Calculated properties

* Zr3Rh2In3 in P-62m: r2SCAN meta-GGA atomic volume 20 Å³ per atom
* IrSiSe in P2_1/c: AM05 E_form -0.6 eV/atom
* hexagonal Y2O3 in P-3m1: M06-SX theoretical E_gap 6.1 eV; vs experiment: Y2O3 (bixbyite, Ia-3): band gap = 5.5 eV
* LiSi2P3 in Imm2: r2SCAN meta-GGA effective mass of electrons 0.32 m₀
* ordered MgS0.4Te0.6 in I-4m2: DFT (PBEsol) compression modulus 42 GPa
* MgSn8 in I4/mmm, cell parameters taken from MgIn8: r2SCAN meta-GGA lowest q = 0 optical phonon frequency ν_opt (minus sign if imaginary) -26.31 cm⁻¹
* Mg2CaBN3 in P6_3/mmc, (0001)-plane biaxial strain: -1%: LAK atomic volume 14 Å³ per atom
* Y2PtAu in Fm-3m: DFT-LDA (remark: without LO-TO splitting) maximum zone-center phonon frequency (no LO-TO splitting) 176 cm⁻¹
* ordered W1.5Mo0.5Co in Fmm2, cell parameters taken from Nb3MoCo2: HSE06 hybrid DFT near-Fermi-level density of states (DOS, window half-width ≈ 0.2 eV) 0.647 states/eV per atom
* Mg2HgZn3Se6 in P3m1, on the lattice of Mg2HgZn3S6: DFT (PBEsol) theoretical E_gap 0.8 eV
* CuAl3As2S2 in P-4m2: MACE-MPA-0 (machine-learned potential) compression modulus 76 GPa
* MgCd6O7 in Imm2: DFT (PBEsol) ΘD (elastic) 236.9 K
* PS2 in C2/m: HSE06+D3(BJ) theoretical minimum direct energy gap 1.403 eV
* Zr4Ag3In in P4/mmm: DFT-LDA theoretical E_gap 0.0 eV
* Zr2InMg in P4/mmm: HSE06 hybrid DFT (remark: without LO-TO splitting) maximum zone-center phonon frequency (no LO-TO splitting) 234 cm⁻¹
* HfRu2P2 in I4/mmm: r2SCAN meta-GGA (remark: without LO-TO splitting) maximum zone-center phonon frequency (no LO-TO splitting) 549 cm⁻¹
* RaAuSeF in P4/nmm: DFT (PBEsol) lowest q = 0 optical phonon frequency ν_opt (minus sign if imaginary) -52.94 cm⁻¹
* InAl3N2As2 in Cm: MACE-MPA-0 (machine-learned potential) atomic volume 17 Å³ per atom
* InBi5S2Se2Te5 in Cm: r2SCAN+D3(BJ) volumetric mass density 7.046 g/cm^3, avg. NN distance rNN 2.872 Å, length of lattice vector a 21.80 Å, length of lattice vector b 4.231 Å, c 10.65 Å, β angle of the conventional unit cell 104.4 deg
* Ta2Co2Ir3Rh in Fmmm: HLE17 near-Fermi-level density of states (DOS, window half-width ≈ 0.2 eV) 0.663 states/eV per atom
* rock-salt MgSe in Fm-3m, at a pressure of 4.5 GPa: r2SCAN meta-GGA orientation-averaged phonon thermal conductivity at room temperature 18.50 W/(m·K), mean κ_lat of the monoisotopic crystal at room temperature 19.36 W/(m·K)
* InGa5Te3Se3 in Cm, uniaxially strained by -1% along [010]: HSE06+D3(BJ) theoretical E_gap 1.7 eV
* MgPtZn in Amm2: r2SCAN meta-GGA E_form -0.6 eV/atom
* BaSiP2O8 in C2/m: r2SCAN meta-GGA shortest bond length from Ba to its first coordination sphere 2.765 Å, maximum first-shell Ba–neighbour separation r_max 2.973 Å
* CsYSnCl6 in P312: HSE06 hybrid DFT theoretical minimum direct energy gap 4.911 eV
* Ga2Al3As3Sb2 in Imm2, +3% (001) biaxial strain, out-of-plane dimension fixed: DFT (PBEsol) (remark: without LO-TO splitting) maximum zone-center phonon frequency (no LO-TO splitting) 337 cm⁻¹
* HgP2 in P6_3/mmc: HSE06 hybrid DFT (remark: doubtful: it relaxed to a cell whose proportions differ from the given one's by over 8%) theoretical E_gap 0.5 eV
* MgZrCo in Cmcm, at a pressure of 6 GPa: DFT (PBEsol) near-Fermi-level density of states (DOS, window half-width ≈ 0.2 eV) 0.689 states/eV per atom
* WTi5N3 in P3m1: r2SCAN+SOC E_form -1.2 eV/atom
* MoRh2Al in P4/mmm: PET-OMAD-S (machine-learned potential) Voigt–Reuss–Hill shear modulus 127.0 GPa, Hill-averaged Young's modulus 322.2 GPa, C11 416.9 GPa, C12 109.7 GPa, C13 175.7 GPa, C33 328.0 GPa
* Sc2Ag3 in I4/mmm: DFT (PBEsol) ab-plane ρ × λ 12.93 10⁻¹⁶ Ω m², ρ0λ along c 12.86 10⁻¹⁶ Ω m², Poisson's ratio (Voigt–Reuss–Hill average) 0.365
* SrLa2Cu in P4mm: r2SCAN meta-GGA E_form 0.0 eV/atom